Calculated properties

crystal & symmetry & system & functional & remark & result & measured \\
\hline
Cu$_3$ZnO$_4$ & Imm2 & - & MACE-MPA-0 (machine-learned potential) & - & lowest optical phonon at the zone centre (negative if imaginary) 77.52 cm⁻¹ & - \\
Ta$_2$Nb$_3$VN$_6$ & P3m1 & - & PET-MAD-S 1.6 (machine-learned potential) & - & lowest optical phonon at the zone centre (negative if imaginary) 79.19 cm⁻¹ & - \\
PbSi$_4$CGe$_4$ & Imm2 & - & MACE-MPA-0 (machine-learned potential) & - & lowest optical phonon at the zone centre (negative if imaginary) 41.21 cm⁻¹ & - \\
FeCo$_2$Pt & Pmm2 & - & MACE-MPA-0 (machine-learned potential) & - & lowest optical phonon at the zone centre (negative if imaginary) 82.96 cm⁻¹ & - \\
InBC & P6$_3$/mmc & - & PET-OMAD-S (machine-learned potential) & - & lowest optical phonon at the zone centre (negative if imaginary) -116.4 cm⁻¹ & - \\
Cu$_2$ZnGeTe$_4$ & I-42m & -1.5% uniaxial strain along [001] & PET-OMat-S (machine-learned potential) & - & lowest optical phonon at the zone centre (negative if imaginary) 49.97 cm⁻¹ & - \\
cobalt sulfoantimonide & P2$_1$3 & -2.4% biaxial strain in the (001) plane & MACE-MPA-0+D3(BJ) (machine-learned potential) & - & lowest optical phonon at the zone centre (negative if imaginary) 119.9 cm⁻¹ & - \\
HfTa$_2$N$_3$ & P2/m & - & PET-OMat-S (machine-learned potential) & - & lowest optical phonon at the zone centre (negative if imaginary) -158.6 cm⁻¹ & - \\
TiCu & P4/nmm & -4.5% biaxial strain in the (001) plane, other dimensions held & EAM (force field) & - & lowest optical phonon at the zone centre (negative if imaginary) 189.9 cm⁻¹ & - \\
Al$_6$PNAs$_4$ & Pmm2 & - & PET-OMat-S (machine-learned potential) & - & lowest optical phonon at the zone centre (negative if imaginary) 70.98 cm⁻¹ & - \\
iridium(IV) oxide & P4$_2$/mnm & - & PBEsol & - & lowest optical phonon at the zone centre (negative if imaginary) 172.2 cm⁻¹ & - \\
Li2SiO3 & Cmc21 & - & PBEsol & - & lowest optical phonon at the zone centre (negative if imaginary) 202.4 cm⁻¹; mean electronic relative permittivity 2.722; long-wavelength refractive index (mean over directions) 1.650 & refractive index 1.611 (at 589 nm, greatest principal value, quoted from Merwin in Kracek) \\
Al$_5$InSb$_6$ & P31m & +1% biaxial strain in the (0001) plane & LDA & - & lowest optical phonon at the zone centre (negative if imaginary) 41.16 cm⁻¹ & - \\
InGaAsSb & Pmm2 & +1.2% biaxial strain in the (001) plane & PET-MAD-S 1.6 (machine-learned potential) & - & lowest optical phonon at the zone centre (negative if imaginary) 58.66 cm⁻¹ & - \\
BaHgS$_2$ & R-3m & - & r2SCAN & - & lowest optical phonon at the zone centre (negative if imaginary) 59.23 cm⁻¹ & - \\
nickel disilicide & Fm-3m & - & r2SCAN & - & lowest optical phonon at the zone centre (negative if imaginary) 318.1 cm⁻¹ & - \\
Zr$_3$CN & R3c & - & LDA & - & lowest optical phonon at the zone centre (negative if imaginary) 135.5 cm⁻¹ & - \\
Li6LaYSb4 & P2/m & - & SevenNet-0+D3(BJ) (machine-learned potential) & - & lowest optical phonon at the zone centre (negative if imaginary) 46.84 cm⁻¹ & - \\
La$_4$P$_2$Se$_3$ & P-6m2 & - & MACE-MPA-0 (machine-learned potential) & - & lowest optical phonon at the zone centre (negative if imaginary) -71.06 cm⁻¹ & - \\
In$_3$GaSe$_3$S & P3m1 & +2.4% biaxial strain in the (0001) plane & PET-OMat-S+D3(BJ) (machine-learned potential) & - & lowest optical phonon at the zone centre (negative if imaginary) 17.56 cm⁻¹ & - \\
2H-gallium monoarsenide & - & +2.4% biaxial strain in the (0001) plane, other dimensions held & PET-OMat-S+D3(BJ) (machine-learned potential) & - & lowest optical phonon at the zone centre (negative if imaginary) 51.56 cm⁻¹ & - \\
alpha-nickel sulphide & - & - & MACE-MPA-0 (machine-learned potential) & - & lowest optical phonon at the zone centre (negative if imaginary) 72.31 cm⁻¹ & - \\
SnGeO$_4$ & Cmmm & - & MACE-MPA-0 (machine-learned potential) & - & lowest optical phonon at the zone centre (negative if imaginary) 123.3 cm⁻¹ & - \\
BAlSb$_2$ & P-4m2 & - & PBE & - & lowest optical phonon at the zone centre (negative if imaginary) 72.70 cm⁻¹ & - \\
LaCu$_2$InO$_4$ & C2/m & +1% biaxial strain in the (001) plane & SevenNet-0 (machine-learned potential) & - & lowest optical phonon at the zone centre (negative if imaginary) 74.92 cm⁻¹ & - \\
Sr3HfRuO7 & #107 & - & MACE-MPA-0 (machine-learned potential) & - & lowest optical phonon at the zone centre (negative if imaginary) 51.85 cm⁻¹ & - \\
YAl$_2$Cu$_3$O$_6$ & C2/m & - & MACE-MPA-0+D3(BJ) (machine-learned potential) & - & lowest optical phonon at the zone centre (negative if imaginary) 44.87 cm⁻¹ & - \\
MnPtCoNi$_5$ & Pmmm & - & SevenNet-0 (machine-learned potential) & - & lowest optical phonon at the zone centre (negative if imaginary) 85.98 cm⁻¹ & - \\
Cs$_2$PbF$_6$ & Fm-3m & - & PBE & - & lowest optical phonon at the zone centre (negative if imaginary) -26.47 cm⁻¹; mean electronic relative permittivity 2.138; long-wavelength refractive index (mean over directions) 1.462; birefringence (extraordinary less ordinary index) 0.000 & - \\
MnNbO$_4$ & Cmmm & - & PET-OMat-S (machine-learned potential) & not the ground state & lowest optical phonon at the zone centre (negative if imaginary) -61.53 cm⁻¹ & - \\
InSc$_2$N$_3$ & Immm & on the lattice of YSc2N3 & PET-OMat-S (machine-learned potential) & - & lowest optical phonon at the zone centre (negative if imaginary) 121.0 cm⁻¹ & - \\
SnSiGe2 & Pmm2 & at 3 GPa & PET-MAD-S 1.6 (machine-learned potential) & - & lowest optical phonon at the zone centre (negative if imaginary) 70.02 cm⁻¹ & - \\